Calculated properties

According to HSE, ScAsSe3 (R3m) has a calculated direct gap E_g^dir of 1.43 eV.
At the HSEsol level, Ge2Sn17 (P1) shows a calculated direct gap E_g^dir of 0.40 eV, a ρ_calc of 5.58 g/cc and a formation energy ΔE_cp relative to the most competing phases of 128 meV/atom.
According to r²SCAN+U, F5FeGa (C2/m) has a calculated direct gap E_g^dir of 3.10 eV and a calculated fundamental gap including spin–orbit effects of 3.10 eV.
According to HSE, CdTe2 (Pnnm) has a calculated direct gap E_g^dir of 0.76 eV.
According to HSE, CrScTe3 (P6322) has a calculated direct gap E_g^dir of 0.36 eV, a ρ_calc of 5.70 g/cc and a formation energy ΔE_cp relative to the most competing phases of 88 meV/atom.
At the HSE level, As2BaGeO6 (P-3m1) shows a calculated direct gap E_g^dir of 4.12 eV and a ρ_calc of 4.49 g/cc.
According to HSE, AlCaH24Ir2ReY4 (P3m1) has a calculated direct gap E_g^dir of 3.03 eV.
At the r²SCAN+U level, BaCu3O12Sn4 (Im-3) shows a calculated direct gap E_g^dir of 2.02 eV.
According to HSE, GePb3STe3 (R3m) has a calculated direct gap E_g^dir of 0.72 eV.
At the HSE level, Be13S15Zn (P3m1) shows a calculated direct gap E_g^dir of 1.60 eV.
At the HSE06+D3 level, InS (R3m) shows a calculated direct gap E_g^dir of 1.67 eV, a calculated fundamental gap including spin–orbit effects of 1.67 eV, a ρ_calc of 4.81 g/cc and a formation energy ΔE_cp relative to the most competing phases of 28 meV/atom. When InS (Pnnm) is measured, the band gap is 1.9 eV (single crystal, 300 K, optical measurements) and the density is 5.18 g/cm³. When InS (orthorhombic, Pnnm) is measured, the smallest direct gap is 2.58 eV (single crystal, 10 K, optical absorption).
According to HSE, Ca2HfZrS6 (P21/c) has a calculated direct gap E_g^dir of 2.16 eV and a calculated fundamental gap including spin–orbit effects of 2.12 eV.
According to rev-vdW-DF2, BaOTeZn (R3m) has a calculated direct gap E_g^dir of 1.92 eV.
At the HSE level, 2H-MoTe2 (P63/mmc) shows a calculated direct gap E_g^dir of 1.40 eV. In the lab, it shows a smallest direct gap of 1.06 eV (spectroscopic ellipsometry).
At the HSE level, O3RhSc (R3c) shows a calculated direct gap E_g^dir of 3.10 eV.
According to r²SCAN+rVV10, K2LaS4Sb (C2) (spin-restricted) has a calculated direct gap E_g^dir of 2.17 eV.